DFT results

Pu2Ir (space group P31m, #157), Cu incorporated on the Ir sublattice (site 2 of 2), 1 in every 9 substituted
functional: DFT (PBEsol)
cell parameter a: 7.442 Å
cell parameter along the c axis: 4.148 Å
average distance from the impurity site to the 9 nearest atoms: 2.916 Å
relative change in mean atomic volume: -0.252 %

MgCd4O5, film with its surfaces parallel to the (001) planes, film thickness ~9 Å
functional: DFT (PBEsol)
cell parameter a: 7.298 Å
mean nearest-neighbor separation: 2.211 Å
vertical height h between the lowest and highest atoms: 6.935 Å

BaIrO3 (space group C2/c, #15), Br incorporated on the O sublattice (site 5 of 5), 1 in every 18 substituted
functional: DFT (r2SCAN)
cell parameter a: 5.753 Å
unit-cell edge length b: 10.11 Å
cell parameter along the c axis: 14.64 Å
average distance from the impurity site to the 2 nearest atoms: 2.507 Å
relative change in mean atomic volume: 3.783 %

W3GeSi5 (space group Fmm2, #42), Bi incorporated on the Si sublattice (next to 1 Ge, 4 Si and 5 W), 1 in every 15 substituted
functional: DFT (r2SCAN)
cell parameter a: 4.625 Å
unit-cell edge length b: 13.88 Å
cell parameter along the c axis: 7.972 Å
average distance from the impurity site to the 10 nearest atoms: 2.754 Å
relative change in mean atomic volume: 3.901 %

Mo2SSe2Te (space group C2/m, #12)
functional: HSE06+D3
cell parameter a: 27.25 Å
unit-cell edge length b: 3.283 Å
cell parameter along the c axis: 5.668 Å
calculated density: 6.786 g/cm³
mean nearest-neighbor separation: 2.477 Å
lattice angle β of the conventional cell: 100.4 degrees

Ga2GeO5 (space group Pnnm)
functional: hybrid DFT (HSE06)
cell parameter a: 8.133 Å
unit-cell edge length b: 8.296 Å
cell parameter along the c axis: 5.844 Å

B11 TiAu (space group P4/nmm, #129)
functional: DFT (r2SCAN)
cell parameter a: 3.325 Å
cell parameter along the c axis: 6.090 Å
experiment: a = 3.33 Å (TiCu type (B11), room-temperature phase)

1T-PtTe2, Ti incorporated on the Pt sublattice, 25% Ti doping
functional: DFT (r2SCAN)
cell parameter a: 3.930 Å
cell parameter along the c axis: 6.374 Å
average distance from the impurity site to the 6 nearest atoms: 2.791 Å
relative change in mean atomic volume: 9.722 %

Sc3PdAg3O8 (space group C2/m, #12)
functional: DFT (r2SCAN)
cell parameter a: 10.95 Å
unit-cell edge length b: 6.285 Å
cell parameter along the c axis: 7.522 Å

Ca2Co3O8 (space group C2/m, #12), Fe incorporated on the Co sublattice (site 1 of 2), 1 in every 6 substituted
functional: DFT (r2SCAN)
cell parameter a: 10.91 Å
unit-cell edge length b: 5.747 Å
cell parameter along the c axis: 4.863 Å
average distance from the impurity site to the 6 nearest atoms: 1.847 Å
relative change in mean atomic volume: 0.255 %

Mg3Au2In (space group Pmc2_1, #26)
functional: DFT (r2SCAN)
cell parameter a: 4.409 Å
unit-cell edge length b: 8.557 Å
cell parameter along the c axis: 6.234 Å
calculated density: 8.214 g/cm³
mean nearest-neighbor separation: 2.768 Å
minimum atomic pair distance r_min: 2.705 Å

cubic perovskite SrSiO3, Ca incorporated on the Sr sublattice, 1 in every 8 substituted
functional: DFT (r2SCAN)
cell parameter a: 3.647 Å
average distance from the impurity site to the 12 nearest atoms: 2.552 Å
relative change in mean atomic volume: -0.857 %

Ba5Ga (space group P4/mmm), Eu substituting for Ba (site 2 of 3), 1 in 20
functional: DFT (PBEsol)
cell parameter a: 4.108 Å
cell parameter along the c axis: 16.96 Å
average distance from the impurity site to the 5 nearest atoms: 3.281 Å
relative change in mean atomic volume: -2.069 %

Mg3Cd3SeSTe4 (space group Cm)
functional: DFT (r2SCAN)
cell parameter a: 19.16 Å
unit-cell edge length b: 4.488 Å
cell parameter along the c axis: 8.945 Å
calculated density: 4.582 g/cm³
mean nearest-neighbor separation: 2.667 Å
lattice angle β of the conventional cell: 103.5 degrees

stannite-type Cu2ZnSnSe4, Rh incorporated on the Cu sublattice, 1 in every 8 substituted
functional: DFT (r2SCAN)
cell parameter a: 5.713 Å
cell parameter along the c axis: 11.41 Å
average distance from the impurity site to the 4 nearest atoms: 2.433 Å
relative change in mean atomic volume: 0.714 %

Mn3Sn2S2 (space group R-3m)
functional: DFT (PBEsol)
cell parameter a: 5.330 Å
cell parameter along the c axis: 13.49 Å

Ti2WCuAl8 (space group Amm2, #38)
functional: DFT (r2SCAN)
cell parameter a: 7.997 Å
unit-cell edge length b: 3.854 Å
cell parameter along the c axis: 11.79 Å

KInI3 (space group R3, #146)
functional: hybrid DFT (HSE06)
cell parameter a: 8.537 Å
cell parameter along the c axis: 21.78 Å
calculated density: 3.875 g/cm³
mean nearest-neighbor separation: 3.109 Å
mean I–neighbor distance (4 nearest neighbors): 3.400 Å

CeCu2Si2, film with its surfaces parallel to the (100) planes, film thickness ~8 Å
functional: DFT (PBEsol)
cell parameter a: 4.032 Å
unit-cell edge length b: 9.702 Å
mean nearest-neighbor separation: 2.469 Å
vertical height h between the lowest and highest atoms: 6.174 Å

Y5Ge2O12 (space group C2/m, #12), S incorporated on the O sublattice (site 3 of 4), 1 in every 24 substituted
functional: DFT (PBEsol)
cell parameter a: 12.30 Å
unit-cell edge length b: 5.722 Å
cell parameter along the c axis: 7.231 Å
relative change in mean atomic volume: 2.252 %

Ba3FeSb2O6 (space group P-3m1, #164)
functional: DFT (r2SCAN)
remark: not the ground state
cell parameter a: 5.834 Å
cell parameter along the c axis: 6.950 Å
calculated density: 6.544 g/cm³
mean nearest-neighbor separation: 2.235 Å
minimum atomic pair distance r_min: 2.040 Å

Sc5Pb3 (space group P6_3/mcm, #193)
functional: DFT (r2SCAN)
cell parameter a: 8.518 Å
cell parameter along the c axis: 6.194 Å
experiment: a = 8.467, c = 6.158 Å (diffraction)

SrCu3 (space group C2/m), La substituting for Sr (20-fold site), 1 in 9
functional: DFT (r2SCAN)
cell parameter a: 9.223 Å
unit-cell edge length b: 5.327 Å
cell parameter along the c axis: 9.008 Å
average distance from the impurity site to the 20 nearest atoms: 3.263 Å
relative change in mean atomic volume: -0.254 %

ScAuAg (space group I4mm, #107)
functional: DFT (r2SCAN)
cell parameter a: 3.538 Å
cell parameter along the c axis: 8.815 Å
calculated density: 10.53 g/cm³
mean nearest-neighbor separation: 2.871 Å
minimum atomic pair distance r_min: 2.860 Å

LiNbO3-type ZnTiO3 (space group R3c), Ca substituting for Zn, 1 in 8
functional: DFT (r2SCAN)
cell parameter a: 5.144 Å
cell parameter along the c axis: 13.68 Å
average distance from the impurity site to the 6 nearest atoms: 2.317 Å
relative change in mean atomic volume: 1.439 %

Ca6Mg5Al (space group C2/m, #12), Mn incorporated on the Mg sublattice (site 1 of 3), 1 in every 10 substituted
functional: DFT (PBEsol)
cell parameter a: 9.430 Å
unit-cell edge length b: 16.39 Å
cell parameter along the c axis: 5.456 Å
average distance from the impurity site to the 14 nearest atoms: 3.526 Å
relative change in mean atomic volume: -1.584 %

orthorhombic ZnSiN2 (space group Pna2_1, #33), Fe incorporated on the Si sublattice, 12.5% Fe doping
functional: DFT (r2SCAN)
cell parameter a: 5.282 Å
unit-cell edge length b: 6.241 Å
cell parameter along the c axis: 5.058 Å
average distance from the impurity site to the 4 nearest atoms: 1.874 Å
relative change in mean atomic volume: 1.413 %

BaPbZr2O6 (space group Cm, #8), H incorporated on the O sublattice (site 4 of 4), 1 in every 18 substituted
functional: DFT (r2SCAN)
cell parameter a: 5.926 Å
unit-cell edge length b: 5.901 Å
cell parameter along the c axis: 8.387 Å
average distance from the impurity site to the 2 nearest atoms: 2.261 Å
relative change in mean atomic volume: -0.812 %

AgSnF6 (space group P-1, #2)
functional: DFT (r2SCAN)
cell parameter a: 5.162 Å
unit-cell edge length b: 5.167 Å
cell parameter along the c axis: 5.672 Å
experiment: a = 5.204, b = 5.253, c = 5.632 Å (powder, on the paper's own axes)

LiNbO3-type ZnGeO3, Fe incorporated on the Zn sublattice, 1 in every 8 substituted
functional: DFT (r2SCAN)
cell parameter a: 5.025 Å
cell parameter along the c axis: 13.07 Å
average distance from the impurity site to the 3 nearest atoms: 2.008 Å
relative change in mean atomic volume: 0.513 %

MgIn8 (space group I4/mmm, #139), Zn incorporated on the Mg sublattice, 1 in every 4 substituted
functional: DFT (r2SCAN)
cell parameter a: 9.625 Å
cell parameter along the c axis: 4.934 Å
average distance from the impurity site to the 12 nearest atoms: 3.240 Å
relative change in mean atomic volume: -0.514 %

MgLa2Ga2 (space group P4/mbm, #127), Li incorporated on the Ga sublattice, 1 in every 12 substituted
functional: DFT (r2SCAN)
cell parameter a: 7.666 Å
cell parameter along the c axis: 4.638 Å
avg. dopant–NN distance: 2.764 Å
relative change in mean atomic volume: 0.710 %